Calculated properties

Au2HgF8 in No. 124; r2SCAN meta-GGA; absolute value of the nuclear quadrupole coupling constant of gold: 294 MHz; highest-frequency Au NQR line: 147 MHz
PtCoTi2 in No. 123; r2SCAN meta-GGA; absolute value of the nuclear quadrupole coupling constant of cobalt: 1.70 MHz; highest-frequency Co NQR line: 0.364 MHz; platinum electric field gradient (Vzz): -7.96 ×10²¹ V/m²; EFG asymmetry (Pt): 0.00
ScAuBa2O4 in No. 123; r2SCAN meta-GGA; absolute value of the nuclear quadrupole coupling constant of gold: 705 MHz; highest-frequency Au NQR line: 353 MHz
BiSb3Te6 in No. 160, holes; r2SCAN + SOC (remark: The undoped crystal's own electrons and holes change the coefficient by 10 μV/K or more up to 10¹⁹ per cm³ at 300 K, up to 10¹⁹ at 600 K and up to 10²⁰ at 900 K, and the second set's often at heavier doping and lower temperature too. Those values hang on the gap, and on giving electrons and holes the same relaxation time. r2SCAN usually makes a gap too narrow. HSE06 gives these bands a gap of 0.13 eV); 300 K Seebeck coefficient when doped to 1e+21 carriers per cubic centimeter: 13 uV/K
BaZr4P6O24 in No. 148, at 300 K; r2SCAN meta-GGA; Γ_4ph as a percentage of Γ_total for heat-carrying phonons: 17; percent of lattice heat conduction due to interband phonon tunneling: 42
AuNbB in No. 63; r2SCAN meta-GGA; absolute value of the nuclear quadrupole coupling constant of gold: 39.7 MHz; highest-frequency Au NQR line: 20.4 MHz; boron electric field gradient (Vzz): 0.50 ×10²¹ V/m²; EFG asymmetry (B): 0.43; absolute value of the nuclear quadrupole coupling constant of boron: 0.487 MHz; highest-frequency B NQR line: 0.251 MHz
IrCo7MnZr3 in No. 160; r2SCAN + SOC; local orbital moment on Mn for spin quantisation along the c axis: 0.029 μ_B; local orbital moment on Ir for spin quantisation along the c axis: 0.082 μ_B; local orbital moment on Mn for spin quantisation along the a axis: 0.023 μ_B; local orbital moment on Ir for spin quantisation along the a axis: 0.048 μ_B
Sr2NO6H3 in No. 189, hydrogen vacancy (V_H); r2SCAN with HSE06 band edges; ZPL for capture of a valence-band hole (initial charge state -1): 2.97 eV
Ir4Rh5 in No. 139; r2SCAN meta-GGA; iridium electric field gradient (Vzz): -0.73 ×10²¹ V/m²; EFG asymmetry (Ir): 0.42; absolute value of the nuclear quadrupole coupling constant of iridium: 14.5 MHz; highest-frequency Ir NQR line: 7.45 MHz
P63mc MoN(10-10) on I41/amd YSi2(001); r2SCAN+rVV10 (remark: the work of separation and contact potential missed their lab checks); work of separation: 2.57 J/m2; V_CPD: 0.34 eV
Fe2ScBC in No. 63; r2SCAN + SOC; m_orb(B) for M ∥ b: -0.004 μ_B; local orbital moment on Fe for spin quantisation along the a axis: 0.026 μ_B; local orbital moment on B for spin quantisation along the a axis: -0.001 μ_B
AuI in No. 138, Mössbauer signal from 197Au nuclei; r2SCAN+rVV10; QS(Au): -2.86 mm/s; gold electric field gradient (Vzz): -26.5 ×10²¹ V/m²; EFG asymmetry (Au): 0.33
Bi6IrCo in No. 12; r2SCAN+rVV10; iridium electric field gradient (Vzz): -2.48 ×10²¹ V/m²; EFG asymmetry (Ir): 0.31
K3BP2 in No. 15; r2SCAN + SOC; Seebeck coefficient along the most conductive principal axis at 900 K without doping: -878 uV/K; undoped Seebeck coefficient along the second-best conducting direction at 900 K: -531 uV/K; Seebeck coeff. (intrinsic, 3rd most conductive direction, 900 K): -30 uV/K
Mn4CoRu in Cmmm; r2SCAN + SOC; magnetic anisotropy constant K: 0.074 MJ/m³; magnetic anisotropy energy (MAE): 0.0073 meV per magnetic atom
SrCrO4 in P21/c, on the r2SCAN structure; G0W0@PBE; computed band gap: 5.04 eV [experiment: band gap = 2.45 eV (monazite-type, optical absorption)]
Fm-3m PbS(100) on P63/mmc Al5C3N(0001); r2SCAN+rVV10 with HSE06 band edges (remark: this method missed its lab check); CBO (PbS − Al5C3N): -1.77 eV
PtIr4Rh4 in No. 139; r2SCAN meta-GGA; iridium electric field gradient (Vzz): -2.33 ×10²¹ V/m²; EFG asymmetry (Ir): 0.06; absolute value of the nuclear quadrupole coupling constant of iridium: 46.1 MHz; highest-frequency Ir NQR line: 23.0 MHz
Ag4MnSe4 in I-42m; r2SCAN + SOC; local orbital moment on Mn for spin quantisation along the c axis: 0.016 μ_B; local orbital moment on Se for spin quantisation along the c axis: 0.006 μ_B; local orbital moment on Mn for spin quantisation along the a axis: 0.030 μ_B; local orbital moment on Se for spin quantisation along the a axis: 0.013 μ_B
Ti2AlTe4 in No. 12; r2SCAN meta-GGA; ΘCW: 236 K
FeCrHf in No. 74; r2SCAN meta-GGA; ΘCW: -423 K
Co2CaAsN in No. 63; r2SCAN + SOC; local orbital moment on Co for spin quantisation along the a axis: 0.070 μ_B
Al2FeS4 in No. 227; HSE06 hybrid DFT; computed band gap: 2.34 eV
HgAuF5 in P-1; r2SCAN+rVV10; absolute value of the nuclear quadrupole coupling constant of gold: 198 MHz; highest-frequency Au NQR line: 104 MHz
OsCd2K3O6 in No. 12; r2SCAN meta-GGA; osmium electric field gradient (Vzz): 4.25 ×10²¹ V/m²; EFG asymmetry (Os): 0.26; absolute value of the nuclear quadrupole coupling constant of osmium: 88.3 MHz; highest-frequency Os NQR line: 44.7 MHz
layered perovskite TiSr2O4, strontium self-interstitial (Sr_i), in the growth that favours it most; r2SCAN with HSE06 band edges (remark: further charges may be stable); formation energy for EF in the middle of the band gap: 0.39 eV
ZrHf3O8 in No. 121, niobium-on-zirconium substitution (Nb_Zr), in the growth that favours it most; r2SCAN with HSE06 band edges; formation energy for EF in the middle of the band gap: -0.63 eV
Sn3Rh9Y3Si2 in No. 189; r2SCAN + SOC (remark: The undoped crystal's own electrons and holes change the coefficient by 10 μV/K or more up to 10²¹ per cm³ at 300 K, up to 10²¹ at 600 K and up to 10²¹ at 900 K, and the second set's often at heavier doping and lower temperature too. Those values, of which some even have their sign reversed, hang on the overlap, and on giving electrons and holes the same relaxation time. HSE06 gives these bands no gap); undoped Seebeck coefficient at 300 K: -6 uV/K
WO3 in No. 14, tin-on-tungsten substitution (Sn_W), in the growth that favours it most; r2SCAN with HSE06 band edges; formation energy for EF in the middle of the band gap: 3.16 eV
PbSe(100)/InGaP2(100) [zincblende (110)] stack; r2SCAN+rVV10 with HSE06 band edges (remark: this method missed its lab check); CBO (PbSe − InGaP2): -1.25 eV
AuMgRbSe2 in No. 67; r2SCAN+rVV10; gold electric field gradient (Vzz): -47.4 ×10²¹ V/m²; EFG asymmetry (Au): 0.53; absolute value of the nuclear quadrupole coupling constant of gold: 627 MHz; highest-frequency Au NQR line: 328 MHz
Ti8V2Ir in C2/m, 193Ir Mössbauer spectrum; r2SCAN meta-GGA; QS(Ir): 0.39 mm/s; iridium electric field gradient (Vzz): 2.56 ×10²¹ V/m²; EFG asymmetry (Ir): 0.01